DFT results

[PBEsol] ZrTa2NbN4 (P2/m): lattice constant a = 5.400 Å, lattice constant b = 3.118 Å, lattice constant c = 5.419 Å, density = 11.62 g/cm³, mean distance to the nearest neighbour = 2.191 Å, β of the conventional cell = 109.4 °
[PBE] Rb2AgTaS4 (Fddd, no. 70), lattice fixed to that of Cs2AgTaS4: hole mass (harmonic mean over directions) = 1.851 m_e
[PET-MAD-S 1.6 (machine-learned potential)] 2H-InAs, under 2 GPa pressure: volume = 27 Å³/atom; vs experiment: InAs (F-43m) at ambient pressure: volume = 27.79 Å³/atom (diffraction)
[PET-OMat-S (machine-learned potential)] ScAlN2 (R-3m, no. 166), R-3m chemical order, 12% hetero-pairs: volume = 10 Å³/atom
[PBE] h-ScN (P63/mmc, no. 194): volume = 14 Å³/atom; vs experiment: ScN (Fm-3m): volume = 10.94 Å³/atom (diffraction)
[SevenNet-0 (machine-learned potential)] Ge4Te3Se (Pm-3m, no. 221): volume = 26 Å³/atom
[PBE+D3(BJ)] SnSb2O6 (R3, no. 146), under uniaxial strain of +1.5% in the [11-20] direction: mean electron effective mass = 1.31 m_e
[PBE+D3(BJ)] AlVO2Se2 (P-6m2), at 6 GPa: volume = 13 Å³/atom
[HSE06] Mg2GeO4 (Fd-3m, no. 227): theoretical smallest direct gap = 5.140 eV; vs experiment: Mg2GeO4 (spinel, Fd-3m): optical gap = 5.1 eV (film, spectroscopic ellipsometry)
[PBE+D3(BJ)] Al4Se3S (P3m1): mean electron effective mass = 0.48 m_e
[HSE06@PBE] SnSiO4 (P2): theoretical band gap = 4.0 eV
[MACE-MPA-0 (machine-learned potential)] CuSe (P42/mmc): formation energy = -0.1 eV/atom; vs experiment: CuSe (P63/mmc): formation enthalpy = -41 kJ/mol, or -0.21 eV/atom (298 K, thermochemical tables)
[PBEsol] FeMo2 (P-3m1), P-3m1 order with 67% unlike pairs: density of states within about 0.4 eV of the Fermi level = 0.958 states/eV per atom, spin polarisation near the Fermi level = 24.13 %, largest spin moment on one atom = 1.916 μB, energy relative to the P-3m1 order with 50% unlike pairs = 14.25 meV/atom
[PBE] EuSrHfZrO6 (F-43m, no. 216), under 2 GPa pressure: net magnetic moment = 0.7 μB/atom
[MACE-MPA-0 (machine-learned potential)] RuCu (P4/mmm, no. 123): elastic constant C44 = 113.4 GPa, Poisson's ratio (Hill average) = 0.365, longitudinal speed of sound in a polycrystal = 5.199 km/s, transverse speed of sound in a polycrystal = 2.396 km/s, elastic Debye temperature = 341.9 K
[PBEsol] Ga7AlP8 (P-4m2, no. 115): lowest optical phonon at the zone centre (negative if imaginary) = 54.65 cm⁻¹